Calculated properties

Task: estimate the PBEsol result for bcc Mo.
Answer: density of states within about 0.2 eV of the Fermi level 0.622 states/eV per atom, mean Fermi velocity 7.976 10⁵ m/s, shear modulus (Hill average) 124.9 GPa, Young's modulus (Hill average) 326.3 GPa, elastic constant C11 494.1 GPa and elastic constant C12 175.3 GPa
As measured, it has a shear modulus of 122.9 GPa (300 K, Hill average from single-crystal stiffnesses), a Young's modulus of 343 GPa (298 K, wire), a C11 of 465 GPa (body-centered cubic, quoted earlier experiment) and a C12 of 179 GPa (single crystal).

Task: estimate the rSCAN result for LiAu3 [Pm-3m] (remark: doubtful).
Answer: density of states within about 0.2 eV of the Fermi level 0.302 states/eV per atom and mean Fermi velocity 7.939 10⁵ m/s

Q: What does r2SCAN give for Sc2Pd3Al3 [P-4m2] (+1.5% biaxial strain parallel to (001))?
A: The density of states within about 0.2 eV of the Fermi level is 0.730 states/eV per atom, the energy relative to the unstrained cell is 3.575 meV/atom and the mean in-plane stress, positive in tension is 2.002 GPa.

Q: What does PBEsol give for Ga3NPAs [Cm] (+1% biaxial strain parallel to (001))?
A: The density of states within about 0.2 eV of the Fermi level is 0.014 states/eV per atom, the energy relative to the unstrained cell is 1.838 meV/atom and the mean in-plane stress, positive in tension is 1.700 GPa.

Q: What does r2SCAN give for Co2NiSi6 [I4/mmm] ([110] axis strained by +2%, remaining dimensions unchanged)?
A: The density of states within about 0.2 eV of the Fermi level is 0.240 states/eV per atom.

Task: estimate the LAK result for phi-AgIn2 (+0.8% biaxial strain parallel to (001)) (remark: doubtful: the k-mesh, or the interpolation on it, may be too coarse).
Answer: density of states within about 0.2 eV of the Fermi level 0.383 states/eV per atom

Task: estimate the LDA result for MnCoNi6 [P4/mmm].
Answer: density of states within about 0.2 eV of the Fermi level 1.276 states/eV per atom, spin polarisation near the Fermi level -55.24 % and largest spin moment on one atom 3.159 μB

Task: estimate the PBEsol result for W3Ru [P2/m] (+1.2% [010]/[100] shear strain).
Answer: density of states within about 0.2 eV of the Fermi level 0.867 states/eV per atom, mean Fermi velocity 4.448 10⁵ m/s, energy relative to the unstrained cell 0.819 meV/atom and shear stress 1.476 GPa

Q: What does LDA (VWN) give for V4Au5 [I4/mmm]?
A: The density of states within about 0.2 eV of the Fermi level is 0.791 states/eV per atom.

Task: estimate the r2SCAN result for SnGe3 [P3m1] (+1.5% biaxial strain parallel to (11-20)).
Answer: density of states within about 0.2 eV of the Fermi level 0.051 states/eV per atom, energy relative to the unstrained cell 4.577 meV/atom and mean in-plane stress, positive in tension 2.018 GPa

Q: What does RPBE give for PdAgCuSb [P3m1]?
A: The density of states within about 0.2 eV of the Fermi level is 0.389 states/eV per atom.

Task: estimate the PBE+D3 result for BeHg2Zn [P2_1] (uniaxially strained by -0.5% along [001]).
Answer: density of states within about 0.2 eV of the Fermi level 0.274 states/eV per atom